With DFT (PBEsol), we obtain for ZrV₄W (F4̄3m, no. 216) a mean density of states in a window of roughly ±0.2 eV centred on E_F of 1.445 states/eV per atom, a VRH shear modulus G of 29.15 GPa, an E_Hill of 83.36 GPa, a stiffness matrix element C11 of 230.4 GPa, a stiffness matrix element C12 of 182.4 GPa and a stiffness matrix element C44 of 33.19 GPa.

With DFT (PBEsol), we obtain for rhombohedral LaAlO3 (R-3c) (+0.8% biaxial strain in the (10-10) plane) (remark: without LO-TO splitting) a highest Γ-point phonon frequency of 744 cm-1.

Calculations on CaRhAl₄Si₂ (P4/mmm, no. 123) with MS2 yield an E_form of -0.48 eV per atom.

With DFT (r2SCAN), we obtain for Cu₂HgSiSSe₃ (Cm, no. 8) a mean nearest-neighbour (NN) distance of selenium for a coordination number of 4 of 2.457 Å.

Calculations on MoPd₂ (Immm, no. 71) with SCAN+rVV10 (remark: doubtful: it includes the strain energy of another functional's geometry) yield an E_form of -0.11 eV per atom.

With PET-OMat-S (machine-learned potential), we obtain for gamma-TaNO an average volume per atom of 13.7 Å³/atom. As measured, it has a volume of 13.51 Å³/atom (diffraction).

With DFT (r2SCAN), we obtain for NiPtCu₈ (P2/m, no. 10) an average nearest-neighbor distance at the 12-coordinate Pt site of 2.585 Å.

Calculations on Pb₄CdSTe₄ (R3̄m, no. 166) (+0.8% biaxial strain in the (0001) plane) with DFT (PBEsol) yield an average volume per atom of 30.6 Å³/atom.

Calculations on half-Heusler YPtSb with DFT (r2SCAN) yield a bulk modulus of 108 GPa.

Calculations on Sc₂ZrIn (Pmmm, no. 47) with DFT (r2SCAN) (remark: doubtful: the average over energy may be far from the value at the Fermi level itself, and can even change the other way) yield a mean density of states in a window of roughly ±0.2 eV centred on E_F of 1.063 states/eV per atom.

Calculations on MgAl₂Te₄ (P4̄2m, no. 111) with DFT-LDA yield an effective mass of electrons of 0.25 m_0.

Calculations on As₄Se₇ (P1̄, no. 2) with r2SCAN+rVV10 (remark: doubtful: it includes the strain energy of another functional's geometry) yield an E_form of 0.05 eV per atom.

Calculations on TiSi₂S₆ (P3̄1m, no. 162) with MACE-MPA-0 (machine-learned potential) yield an average volume per atom of 17.6 Å³/atom.

Calculations on Ga₅N₂P₂As (R3m, no. 160) (on the lattice of Al5N2P2As) with hybrid DFT (HSE06) yield a calculated electronic band gap of 0.00 eV.

Calculations on Ba₂LiAuAs₂ (P6̄m2, no. 187) (+2% biaxial strain in the (10-10) plane) with r2SCAN+rVV10 yield a calculated electronic band gap of 0.00 eV.

Calculations on IrAl4 (R-3m) with DFT (r2SCAN) yield a mean density of states in a window of roughly ±0.2 eV centred on E_F of 0.391 states/eV per atom.